Computed values

icosahedral boron arsenide (AsB6), (10-14) surface plane; r2SCAN+rVV10 (remark: may be polar); surface formation energy: 3.0 J/m^2
BiCrO3 (Pnma); r2SCAN+rVV10; atomic volume: 12 Å3/atom [experimental value: BiCrO3 (C2/c): volume = 11.77 Å³/atom (80 K, diffraction)]
double perovskite Ba2ScTaO6 (Fm-3m), ion: H, by: interstitial, directions: 1; a search for hops corrected in HSE06 (with a learned potential, which alone relaxed some or all structures); hydrogen interstitial migration energy along the most favorable pathway (HSE06): 0.498 eV
Ti4CN3 (I4/mmm); r2SCAN; shear elastic modulus: 210 GPa; Young's modulus E: 507 GPa
wurtzite ZnS (P63mc), (11-20) surface; r2SCAN (remark: on (11−20), next to S and Zn); activation barrier Ea for H2(ads) dissociation calculated with the r2SCAN functional: 1.18 eV; energy barrier for dissociating gaseous H2 on the surface (r²SCAN): 1.125 eV; r²SCAN co-adsorption energy of adjacent H2 fragments: 0.91 eV; ETS(H2 dissociation, r²SCAN): 1.13 eV
scheelite-type BaO4W (I4_1/a); QSGW with the vertex; QP energy gap at the vertex-corrected QSGW level: 8.07 eV; lowest direct QP bandgap (QSGW incl. vertex correction): 8.14 eV
Al8SiO14 (Pmc21); r2SCAN; net magnetization: 0.0 μB per atom
FeLi2O4Sc (I-4m2); r2SCAN+U; bulk elastic modulus: 135 GPa